Simulation summary

lonsdaleite (C) (space group P63/mmc), started as lonsdaleite | GFN1-xTB (tight binding) | calculated band gap: 5.73 eV; vs experiment: C (diamond, Fd-3m): band gap = 5.45 eV
TaVPt6 (space group Cmmm, #65) | HSE12s | calculated band gap: 0.00 eV
GaAlTe2 (space group Pnma, #62) | HSE06 | calculated band gap: 1.49 eV
MgGa4O7 (space group C2/c, #15), at 3 gigapascals | HSE06 | calculated band gap: 4.62 eV
PtRuCuAl (space group P42/mmc), on the lattice of PtAgCuAl | HISS | calculated band gap: 0.00 eV
C11b Cr2Al (space group I4/mmm), -1.6% biaxial strain in the (110) plane | TM | calculated band gap: 0.00 eV
SrHN (space group I4mm, #107) | WC | calculated band gap: 1.65 eV
CuCo3Pt2 (space group P2/m, #10) | AM05 | calculated band gap: 0.00 eV
ZrNb2W3 (space group P4/mmm, #123) | HSE06 | calculated band gap: 0.00 eV
MgZnO2 (space group P4/nmm), at 4.5 GPa | PBEsol | calculated band gap: 2.06 eV; vs experiment: Mg0.5Zn0.5O (alloy): band gap = 4.5 eV (film, metastable solid solution)
Ca3Mg3In2 (space group P-62m, #189) | HSE06 | calculated band gap: 0.00 eV
TeO3 (space group R-3c, #167), -0.8% biaxial strain parallel to (10-10) | r2SCAN | calculated band gap: 2.06 eV; vs experiment: unstrained TeO3 (R-3c): band gap = 3.1 eV (reanalysis of a published diffuse reflectance spectrum)
RuRh2Pt (space group I-4m2, #119), uniaxially strained by +1.5% along [001], zero transverse strain | rev-vdW-DF2 | calculated band gap: 0.00 eV
beta-cristobalite-type GeO2 (space group I-42d), +3% biaxial strain in the (001) plane | r2SCAN | calculated band gap: 4.42 eV; vs experiment: unstrained GeO2 (rutile, P42/mnm): band gap = 4.68 eV (10 K, optical absorption)
PbMnBr2I2 (space group C2/m), on the lattice of PbCdBr2I2 | DD-PBE0 | calculated band gap: 3.54 eV
B2 CoFe (space group Pm-3m), -3% biaxial strain in the (111) plane, other dimensions held | HSE06 | calculated band gap: 0.00 eV; vs experiment: unstrained CoFe (phase not stated): band gap = 0 eV (metallic, no gap)